At the DFT (PBE) level, orthorhombic TiRhCoAl [Pmmm, #47] shows a D(E) averaged from about 0.2 eV below to about 0.2 eV above E_F of 0.652 states/eV per atom, a mean Fermi velocity ⟨v_F⟩ of 2.967 10⁵ m/s, a degree of spin polarisation around E_F of 22.94 % and a largest local magnetic moment (spin contribution) of 0.569 Bohr magnetons. According to PET-OMat-S (machine-learned potential), rhombohedral Ru₃Zr₂N₅ [R3̄m, #166] has a shear modulus (VRH average) of 148.5 GPa, an isotropic Young's modulus in the Voigt–Reuss–Hill (VRH) scheme of 379.8 GPa, a C11 of 526.4 GPa, a C12 of 196.8 GPa, a C13 of 190.6 GPa and a C33 of 391.0 GPa. According to GFN1-xTB (tight binding), rhombohedral ordered Si₀.₅Ge₀.₅ [R3̄m, #166] has an atomic volume of 23.2 A^3/atom. At the DFT (PBE) level, WMo [Cmmm] (-1.5% biaxial strain in the (001) plane) shows an atomic volume of 15.7 A^3/atom. At the SCAN level, cubic perovskite SrNbO3 [Pm-3m] (remark: doubtful) shows a D(E) averaged from about 0.2 eV below to about 0.2 eV above E_F of 0.239 states/eV per atom. At the PW91 level, FePt3 [P4/mmm] shows a D(E) averaged from about 0.4 eV below to about 0.4 eV above E_F of 0.995 states/eV per atom and a largest local magnetic moment (spin contribution) of 3.162 Bohr magnetons. Measurements on FePt3 (phase not stated) find an ordered moment of 3.3 μB (for Fe). According to GW (G0W0@LDA), rock salt calcium sulphide [Fm3̄m, #225] (under uniaxial strain of +1% in the [001] direction) has a theoretical minimum direct band gap of 5.112 eV. In the lab, unstrained CaS (Fm-3m) shows a smallest direct gap of 5.3 eV. According to vdW-DF-C09, Sc2PbSnO6 [P4/mmm] has an atomic volume of 14.5 A^3/atom. At the rev-vdW-DF2 level, tetragonal ZnMnO₂ [P4mm, #99] shows a calculated density of 5.323 g/cm^3, a mean nearest-neighbour distance of 1.982 Å, an a-axis length of 3.876 Å, a unit cell dimension c of 3.163 Å and an average distance from the Mn site to its 4 nearest neighbors of 1.946 Å. At the DFT (PBEsol) level, gamma-cuprous bromide (biaxially strained by +3% in the (001) plane) (remark: without LO-TO splitting) shows a maximum zone-center phonon frequency (no LO-TO splitting) of 143 cm-1. Measurements on unstrained CuBr (F-43m) find a highest zone-centre phonon of 138 cm⁻¹ (single crystal, 80 K, Raman). According to DFT (PBEsol), a sheet of vanadyl molybdate (-2% in-plane uniaxial strain perpendicular to the shortest lattice vector) has an electron work function of 5.52 eV. At the DFT (PBEsol) level, Na2MnNiO4 [I-4m2] shows a D(E) averaged from about 0.2 eV below to about 0.2 eV above E_F of 0.272 states/eV per atom, a degree of spin polarisation around E_F of 24.82 % and a largest local magnetic moment (spin contribution) of 3.280 Bohr magnetons. According to DFT (PBEsol), Sn3Si5C4Ge4 [P3m1] has an E_f of 0.50 eV atom⁻¹. According to PET-OMat-S (machine-learned potential), La5Pb3Cl [P63/mcm] (remark: without LO-TO splitting) has a maximum zone-center phonon frequency (no LO-TO splitting) of 193 cm-1. At the PET-OMAD-S (machine-learned potential) level, orthorhombic SnPbGe₂ [Pmm2, #25] (biaxially strained by -0.8% in the (100) plane) shows an atomic volume of 29.8 A^3/atom. According to B3LYP, tetragonal ordered GaP₀.₅Sb₀.₅ [P4̄m2, #115] has a theoretical minimum direct band gap of 1.278 eV. According to LDA (VWN), TaMoB4 [Pmmm] has a D(E) averaged from about 0.2 eV below to about 0.2 eV above E_F of 0.388 states/eV per atom. According to DFT (PBEsol), a sheet of TaSn₃Se₈ (biaxially strained in plane by +1%) has an electron work function of 5.63 eV. At the DFT (r2SCAN) level, rhombohedral La₂Ag₁₇ [R3̄m, #166] shows a D(E) averaged from about 0.4 eV below to about 0.4 eV above E_F of 0.445 states/eV per atom. According to SCAN, a sheet of GeBi2Te4 (-1% uniaxial strain along a shortest lattice vector) has a direction-averaged hole mass m_h (harmonic mean) of 0.445 m_e. According to DFT (PBE), rhombohedral Sc₄In₂AlN₇ [R3m, #160] (under uniaxial strain of -0.75% in the [0001] direction) has an average lateral strain of 0.140 %. According to PBE+D3(BJ), trigonal ordered Cd₀.₅Zn₀.₅S₀.₅Se₀.₅ [P3m1, #156] (remark: doubtful: it includes the strain energy of another functional's geometry) has an E_f of -0.62 eV atom⁻¹. According to SCAN, orthorhombic Co₂NiSi₆ [Immm, #71] has a D(E) averaged from about 0.2 eV below to about 0.2 eV above E_F of 0.195 states/eV per atom. At the PET-OMat-S+D3(BJ) (machine-learned potential) level, InGa3Te4 [P3m1] shows a lowest zone-centre optic mode frequency (negative when imaginary) of 20.11 cm-1. At the DFT (PBEsol) level, trigonal indium sesquioxide [P3̄m1, #164] (remark: doubtful) shows a ⟨ε_∞⟩ of 6.300 and a n_avg (long-wavelength limit, mean over directions) of 2.510. Experimentally, In2O3 (Ia-3) has an electronic permittivity of 4.08 (single crystal) and a refractive index of 1.958. According to DFT (PBEsol), trigonal ordered CdS₀.₅Se₀.₅ [P3m1, #156] (+1% biaxial (0001) strain at constant perpendicular cell length) has a direction-averaged hole mass m_h (harmonic mean) of 0.210 m_e, a strain-induced change in total energy of 1.996 meV/atom and a mean in-plane stress σ_∥ (positive = tensile) of 1.211 GPa. At the DFT (PBE) level, L10 PtFe shows a total magnetic moment per atom of 1.71 μB/atom. Measurements on PtFe (P4/mmm) find a net moment of 1.7 μB/atom. At the DFT-LDA level, rhombohedral potassium hexafluoroarsenate(V) shows a C33 of 83.89 GPa, a C44 of 13.17 GPa, a Poisson's ratio ν_H in the Hill approximation of 0.279, an aggregate compressional wave velocity V_P of 4.017 km s⁻¹, a transverse elastic wave velocity in the polycrystal of 2.223 km s⁻¹ and a Debye temperature Θ_D from the average sound velocity of 319.4 K. At the r²SCAN+rVV10 level, hexagonal ScBN₂ [P6̄m2, #187] shows an atomic volume of 11.0 A^3/atom. At the PET-OMat-S+D3(BJ) (machine-learned potential) level, rhombohedral Bi₃SbTe₆ [R3m, #160] (biaxially strained by +1% in the (001) plane) shows an atomic volume of 33.6 A^3/atom. At the LAK level, Sn [Fm-3m] shows an atomic volume of 29.7 A^3/atom. In the lab, Sn (I41/amd) shows a volume of 27.05 Å³/atom (diffraction). At the PBE0 level, trigonal HfTiSn₃S₅Se₅ [P3m1, #156] (biaxially strained by -0.75% in the (0001) plane) (remark: doubtful: it includes the strain energy of another functional's geometry) shows a strain-induced change in total energy of 3.369 meV/atom.